DFT-PBEsol gives Hf2MoCoIr2Si3 [Amm2] a mean atomic volume of 14.5 Å^3/atom.
DFT (LDA) gives BaZn2As2 [P-3m1] ((0001) plane strained biaxially by -1%) a mean atomic volume of 22.6 Å^3/atom. In experiments on unstrained BaZn2As2 (Pnma), the volume is 23.19 Å³/atom (diffraction).
rVV10 predicts that C7H5IO2 [P21] (at 4.5 GPa) has a mean atomic volume of 9.8 Å^3/atom. Experiment gives C7H5IO2 (P21) at ambient pressure a volume of 11.98 Å³/atom (153 K, diffraction).
CHGNet 0.3.0+D3(BJ) (machine-learned potential) gives Sc3Ga3WO12 [R3] a mean atomic volume of 10.9 Å^3/atom.
DFT (r2SCAN) gives YScIn2N4 [I-4m2] a mean atomic volume of 12.9 Å^3/atom.
hybrid DFT (HSE06) predicts that CoRhAl [P3m1] (remark: doubtful) has a mean atomic volume of 13.6 Å^3/atom.
MACE-MPA-0 (machine-learned potential) gives Y3Ir3Sn [Cmcm] a mean atomic volume of 22.0 Å^3/atom.
PET-OMat-S (machine-learned potential) gives CaSc2In4 [I4/mmm] a mean atomic volume of 25.2 Å^3/atom.
r2SCAN+D3(BJ) predicts that C20H16Br2 [P-1] has a mean atomic volume of 10.3 Å^3/atom. In the lab, C20H16Br2 (P-1) shows a volume of 10.60 Å³/atom (133 K, diffraction).
vdW-DF2 gives TaSe2 (tantalum diselenide) [R-3m] (+2.4% [1-100] uniaxial strain) a mean atomic volume of 26.1 Å^3/atom. Measurements on unstrained TaSe2 (P63/mmc) find a volume of 21.58 Å³/atom (diffraction).
DFT (r2SCAN) gives Ta6PdPt [Pm-3] a mean atomic volume of 17.3 Å^3/atom.
hybrid DFT (HSE06) gives Sc2ZrPd [P4/mmm] a mean atomic volume of 20.9 Å^3/atom.
GFN1-xTB (tight binding) gives InB6As7 [R3] a mean atomic volume of 14.4 Å^3/atom.
DFT-PBEsol gives SnGe3S2TeSe [Cm] a mean atomic volume of 22.7 Å^3/atom.
DFT (r2SCAN) gives TiRhCu2 [I4/mmm] (-3% uniaxial strain along [100]) a mean atomic volume of 13.0 Å^3/atom.
rev-vdW-DF2 gives SnGeS2Se2 [Cm] a mean atomic volume of 23.0 Å^3/atom.
DFT (r2SCAN) predicts that Au4Mg3 [Immm] has a mean atomic volume of 17.5 Å^3/atom.
PET-OMat-S+D3(BJ) (machine-learned potential) gives TeAsBr [C2/m] a mean atomic volume of 28.1 Å^3/atom.
DFT (r2SCAN) gives Sr2PtNiO6 [R-3] (-1% biaxial strain in the (11-20) plane) a mean atomic volume of 11.6 Å^3/atom.
hybrid DFT (HSE06) gives γ-Cu9In4 (under 10 GPa) a mean atomic volume of 13.8 Å^3/atom.
MACE-MPA-0 (machine-learned potential) gives MgLa2CoC [P4/mmm] (under 6 GPa) a mean atomic volume of 20.2 Å^3/atom.
rev-vdW-DF2 predicts that LuI3 [P63/m] has a mean atomic volume of 41.4 Å^3/atom.
DFT (r2SCAN) gives Nb3Ru [P4/mmm] a mean atomic volume of 16.7 Å^3/atom.
HSE03 predicts that Cs3FeO4 [I4/mmm] has a mean atomic volume of 23.4 Å^3/atom.